Computed values

Task: estimate the r²SCAN+D3(BJ) result for KLi2Sb (Fm-3m).
Answer: cell volume per atom 22 Å³ per atom

Task: estimate the WC result for α-quartz silica (P3121) (+0.5% (0001) biaxial strain).
Answer: cell volume per atom 12 Å³ per atom
In the lab, unstrained SiO2 (P3221) shows a volume of 12.58 Å³/atom (298 K, diffraction).

Q: What does DFT (PBEsol) give for L12 scandium trialuminide?
A: The cell volume per atom is 17 Å³ per atom.

Q: What does DFT (PBEsol) give for rock-salt calcium selenide (Fm-3m)?
A: The cell volume per atom is 25 Å³ per atom.

Q: What does DFT (PBEsol) give for half-Heusler magnesium silver antimonide (P = 6 GPa)?
A: The cell volume per atom is 21 Å³ per atom.
When MgAgSb (I-4c2) at ambient pressure is measured, the volume is 22.27 Å³/atom (diffraction).

Task: estimate the GFN1-xTB (tight binding) result for fluorite-type nickel disilicide.
Answer: cell volume per atom 15 Å³ per atom
Measurements on NiSi2 (Fm-3m) find a volume of 13.17 Å³/atom (diffraction).

Q: What does PET-OMat-S (machine-learned potential) give for NTaW (P3m1)?
A: The cell volume per atom is 13 Å³ per atom.

Q: What does DFT (PBEsol) give for AsIn2P (P-4m2)?
A: The cell volume per atom is 27 Å³ per atom.

Q: What does DFT (PBEsol) give for B1 calcium sulfide (uniaxially strained by -1.2% along [001])?
A: The cell volume per atom is 22 Å³ per atom.
Experimentally, unstrained CaS (Fm-3m) has a volume of 23.03 Å³/atom (diffraction).

Q: What does DFT (PBEsol) give for 211 MAX phase vanadium aluminum carbide (P = 9 GPa)?
A: The cell volume per atom is 11 Å³ per atom.

Q: What does DFT (PBEsol) give for C2HfSi (P-4m2) (uniaxially strained by -2% along [100])?
A: The cell volume per atom is 13 Å³ per atom.

Q: What does PET-OMat-S (machine-learned potential) give for spinel ZnGa2O4 (Fd-3m)?
A: The cell volume per atom is 11 Å³ per atom.

Q: What does SCAN give for half-Heusler titanium nickel tin (F-43m)?
A: The cell volume per atom is 17 Å³ per atom.
Measurements on it find a volume of 17.47 Å³/atom (diffraction).

Q: What does DFT (PBE) give for α-GeTe (R3m) (-2% biaxial strain in the (0001) plane)?
A: The cell volume per atom is 27 Å³ per atom.
When unstrained GeTe (Fm-3m) is measured, the volume is 27.16 Å³/atom (diffraction).

Q: What does r2SCAN meta-GGA give for zinc-blende GaSb (F-43m)?
A: The cell volume per atom is 29 Å³ per atom.

Task: estimate the PET-OMat-S (machine-learned potential) result for fluorite-type AuGa2.
Answer: cell volume per atom 20 Å³ per atom
In the lab, it shows a volume of 18.57 Å³/atom (diffraction).